DFT results

At the r2SCAN+rVV10 level, Cd₂SnAs₄ (Pnma) shows a shear modulus of 20.5 GPa, a Young's modulus of 54.0 GPa, a Poisson ratio of 0.32, a density of 5.92 g/cm³, a hydrostatic bulk modulus of 48.1 GPa and a universal anisotropy index of 0.50. In experiments on AgGaS2 (Pna21), the band gap is 2.7 eV (nanostructure, 295 K, optical absorption). At the HSE06 level, AgGaS2 (Pna21) shows a calculated band gap of 2.39 eV. According to r²SCAN, Sr₂RhRuO₈ (P1) has a mean electron mass of 3.60 electron masses. At the r²SCAN level, NaInF₃ (C2/m) shows a distance to the next valence band of 2.64 eV. At the r²SCAN level, CaYbNBr (R3m) shows a mean Bader basin volume (Ca) of 13.2 Å³, a mean Bader basin volume (Yb) of 16.1 Å³, a mean Bader basin volume (N) of 19.2 Å³ and a mean Bader basin volume (Br) of 30.9 Å³. At the r²SCAN level, Y₅ScAl₄ (P4/mmm) shows a net moment of 0.21 μB per atom. At the r²SCAN level, Ta₈W₂Mo (C2/m) shows a width of hyperbolic range of 0.00 eV and a mean interband ε2 from 800 to 2500 nm of 40. According to r2SCAN+rVV10, K₂YGaCl₆ (R3) has a volume of 30.4 Å³ per atom. According to r²SCAN, La₂RhAu (Amm2) has a shear modulus of 20.9 GPa, a Young's modulus of 57.1 GPa, a Poisson ratio of 0.37, a density of 9.32 g/cm³, a hydrostatic bulk modulus of 71.6 GPa and a universal anisotropy index of 0.52. At the r2SCAN+rVV10 level, C₁₁H₁₂BrClN₂O₂ (P1̄) shows an electrons per atom (filled shells, C 2p) of 2.7, a band centre from the valence band top (filled shells, C 2p) of -4.88 eV, an electrons per atom (filled shells, H 1s) of 0.6, a band centre from the valence band top (filled shells, H 1s) of -6.25 eV, an electrons per atom (filled shells, O 2p) of 4.8 and a band centre from the valence band top (filled shells, O 2p) of -3.65 eV. According to r²SCAN, Ag₂TiV₂S₆ (C2/m) has a mean spins with what they induce (V) of 2 μB. According to HSE06, La₆PtS₅ (C2/m) has a calculated band gap of 0.00 eV. According to r²SCAN, AuIn₈Bi₂ (C2/m) has a width of hyperbolic range of 0.00 eV and a mean interband ε2 from 800 to 2500 nm of 70. At the r2SCAN+U+rVV10 level, ScVCl₆ (C2/c) shows a quadrupole coupling size (V) of 9.52 MHz and a highest NQR line (V) of 2.04 MHz. At the r2SCAN+U level, Gd₇Ti₈O₂₆ (P1) shows an energy of formation of -3.52 eV per atom. According to r²SCAN, CaAgIn₂ (Cmcm) has an electrons per atom (filled shells, Ag 4d) of 9.8, a band centre from the Fermi level (filled shells, Ag 4d) of -5.36 eV, an electrons per atom (filled shells, In 5s) of 1.3, a band centre from the Fermi level (filled shells, In 5s) of -5.70 eV, an electrons per atom (filled shells, In 5p) of 2.6 and a band centre from the Fermi level (filled shells, In 5p) of -2.59 eV. According to r²SCAN, LaMgAu₄In₂ (R3̄m) has a bulk modulus of 84 GPa. According to r²SCAN, ordered Mg₀.₇₅Zn₀.₂₅Pt (I4/mmm) has an elastic constant (C11) of 229 GPa, an elastic constant (C12) of 108 GPa, an elastic constant (C13) of 127 GPa, an elastic constant (C33) of 179 GPa, an elastic constant (C44) of 87.7 GPa and an elastic constant (C66) of 96.2 GPa. At the r2SCAN shifted to the HSE06 gap level, Y₂MoO₃(SeO₃)₃ (P1̄) shows an onset of direct absorption at 1 per μm of 4.25 eV, a calculated onset above band gap of 0.06 eV, an onset of direct absorption at 10 per μm of 4.42 eV, a direct absorption at 589 nm of 0.00 per μm and an efficiency of an ideal solar cell 0.5 μm thick by direct absorption of 0.0 %. At the r²SCAN level, LaCo₄Sn₆ (I4̄2m) shows a quadrupole coupling size (Co) of 13.3 MHz and a highest NQR line (Co) of 2.70 MHz. At the HSE06 level, Li₄Sr₃Sn₂N₆ (C2/m) shows a calculated band gap of 2.51 eV. According to r²SCAN, TlCrS₂ (P2₁/m) has an electrons per atom (filled shells, Tl 6s) of 1.7, a band centre from the valence band top (filled shells, Tl 6s) of -5.03 eV, an electrons per atom (filled shells, Tl 6p) of 1.1, an electrons per atom (filled shells, Cr 3d) of 4.7, a band centre from the valence band top (filled shells, Cr 3d) of -2.16 eV and an electrons per atom (filled shells, S 3p) of 4.7. According to r2SCAN+rVV10, S₂O₅F₂ (P4̄2₁c) has a mean electron mass of 0.77 electron masses. According to r²SCAN, MgCo₂NiC (P4/mmm) has a quadrupole coupling size (Co) of 50.7 MHz, a highest NQR line (Co) of 10.9 MHz, a field gradient Vzz (Ni) of 2.01 ×10²¹ V/m², a field gradient's asymmetry (Ni) of 0.00, a quadrupole coupling size (Ni) of 7.86 MHz and a highest NQR line (Ni) of 3.93 MHz. At the r2SCAN+rVV10 level, CsPbCl₅ (Immm) shows a nearest neighbours (Pb–Cl) of 2.48 Å and a nearest neighbours (Cs–Cl) of 3.61 Å. According to r2SCAN+rVV10, Cs3Pb2Br4Cl3 (Imm2) has an energy above hull of 26 meV/atom, a cohesive energy of 3.24 eV/atom, a density of 4.31 g/cm³ and a formation energy with spin-orbit coupling of -1.657 eV/atom. At the r²SCAN level, Y₂CoPtAl₄ (Amm2) shows a volume of 18.5 Å³ per atom. According to r²SCAN, V₅FeRu₂ (I4/mmm) has a shear modulus of 94.6 GPa, a Young's modulus of 244 GPa, a Poisson ratio of 0.29, a density of 8.20 g/cm³, a hydrostatic bulk modulus of 193 GPa and a universal anisotropy index of 0.18. At the r²SCAN level, CaLaNi₆Pd₂B₂ (P6/mmm) shows a volume of 13.5 Å³ per atom. At the r²SCAN level, Ca₄IrPd (C2/c) shows a mean Bader charge (Ca) of 1.20 e, a mean Bader charge (Ir) of -2.35 e and a mean Bader charge (Pd) of -2.45 e. At the r2SCAN+U shifted to the HSE06 gap level, V₄OF₁₁ (P1̄) shows a refractive index at long wavelengths of 1.71, an electronic permittivity of 2.92, a refractive index at 589 nm of 1.77, a birefringence at long wavelengths of 0.242, a birefringence at 589 nm of 0.305 and a Abbe number of 12. According to r²SCAN, La₂AlSn₂ (Immm) has an energy of formation of -0.71 eV per atom.